First-principles data

Measurements on unstrained YMnO3 (hexagonal ferroelectric, P63cm) find an ordered moment of 3 μB (for Mn, neutron diffraction). At the DFT (PBEsol) level, YMnO3 in #194 (on the lattice of ScMnO3) shows a DOS near EF (about ±0.2 eV) of 0.132 states/eV per atom, a spin polarization around the Fermi energy of -30.92 % and a maximum site-projected spin moment of 3.364 Bohr magnetons.
According to PBEsol+SOC, InS in Fm-3m has a DOS near EF (about ±0.2 eV) of 0.513 states/eV per atom and an average vF of 7.504 10⁵ m/s.
According to DFT (PBE), MnAuAl4 in I422 (+1.5% uniaxial strain along [001], other dimensions held) has a DOS near EF (about ±0.2 eV) of 0.419 states/eV per atom, a spin polarization around the Fermi energy of 9.87 %, a maximum site-projected spin moment of 2.161 Bohr magnetons and a σ (uniaxial, tension positive) of 2.179 GPa.
According to LDA (VWN), LuAu2In in #225 has a DOS near EF (about ±0.2 eV) of 0.422 states/eV per atom and an average vF of 9.036 10⁵ m/s.
According to PW91, HfVN2 in P-6m2 (-1.2% biaxial strain in the (0001) plane) has a DOS near EF (about ±0.2 eV) of 0.390 states/eV per atom and an average vF of 3.393 10⁵ m/s.
At the RPBE+D3 level, BaAu4Bi2 in #166 shows a DOS near EF (about ±0.2 eV) of 0.326 states/eV per atom.
According to DFT (PBE), ordered CdS0.2Se0.8 in #166 (remark: doubtful) has a DOS near EF (about ±0.2 eV) of 0.163 states/eV per atom.
According to r2SCAN meta-GGA, FeCrB7C in #6 has a DOS near EF (about ±0.2 eV) of 0.330 states/eV per atom.
At the DFT (PBE) level, NbP in #187 (+1% biaxial strain in the (0001) plane) shows a DOS near EF (about ±0.2 eV) of 0.281 states/eV per atom, an average vF of 3.168 10⁵ m/s, a total energy per atom referenced to zero strain of 2.772 meV/atom and a direction-averaged in-plane stress σip (positive for tension) of 2.535 GPa.
At the AM05 level, MoFeGa in #107 (+3.6% uniaxial strain along [001], other dimensions held) (remark: doubtful) shows a DOS near EF (about ±0.2 eV) of 0.764 states/eV per atom, an average vF of 2.893 10⁵ m/s, a total energy per atom referenced to zero strain of 12.70 meV/atom and a σ (uniaxial, tension positive) of 8.950 GPa.
At the DFT (PBE) level, TaNbCN in #156 shows a DOS near EF (about ±0.2 eV) of 0.603 states/eV per atom.
According to DFT (PBE), ZrGa8 in I4/mmm has a DOS near EF (about ±0.2 eV) of 0.565 states/eV per atom.